Calculated properties

formula & symmetry & system & method & remark & result & experimental value \\
\hline
NiIr2Cu21 & P2/m, no. 10 & - & HSE06 hybrid DFT & - & calculated bandgap 0.00 eV & - \\
Ge2S2SeTe & Cm & on the lattice of Sn2S2SeTe & r²SCAN+rVV10 & - & nearest-neighbor distance averaged over all atoms 2.525 Å; ⟨d⟩ from the Ge site to its 6 NNs 2.955 Å & - \\
Cu2AlBS4 & Fmm2, no. 42 & - & SevenNet-0 (machine-learned potential) & - & V/N 16.3 A^3/atom & - \\
CSe2 & P42/mnm, no. 136 & at 0.5 GPa, started as P41212 & rVV10 & - & V/N 28.1 A^3/atom & - \\
CrPt4Ni3 & I4/mmm & -2.4% uniaxial strain along [001] & GGA-PBEsol & - & calculated bandgap 0.00 eV & - \\
TiAl3Cu12 & Fmm2, no. 42 & +1% uniaxial strain along [100], other dimensions held & GGA-PBEsol & - & DOS near EF (about ±0.4 eV) 0.322 states/eV per atom; strain energy per atom 0.885 meV/atom; uniaxial normal stress (compression negative) 2.681 GPa & - \\
wolframite-type FeVO4 & - & - & HLE17 & - & largest local magnetic moment (spin contribution) 3.972 μB & FeVO4 (P-1): ordered moment 4.51 μB (for Fe, the largest of three sites, along the ellipse's major axis, at 2 K, by neutron diffraction) \\
NdZnAl & P-62m, no. 189 & - & GGA-PBEsol & - & net magnetic moment μ 1.26 μB per atom & - \\
SNF & P-421c & - & rev-vdW-DF2 & - & calculated smallest valence-to-conduction band gap at the same k-point 3.355 eV & - \\
PuH3 & P63/mmc, no. 194 & - & GGA-PBEsol & doubtful & largest local magnetic moment (spin contribution) 3.946 μB & - \\
inverse Heusler Ti2FeGa & F-43m, no. 216 & - & r2SCAN meta-GGA & - & unit-cell parameter a 6.038 Å; density 6.679 g/cc; nearest-neighbor distance averaged over all atoms 2.614 Å; shortest Fe–neighbor distance in the first coordination shell 2.614 Å; longest Fe bond length in the first coordination shell 2.614 Å & - \\
PdPb & Pnma, no. 62 & - & r2SCAN meta-GGA & - & DOS near EF (about ±0.4 eV) 0.354 states/eV per atom & - \\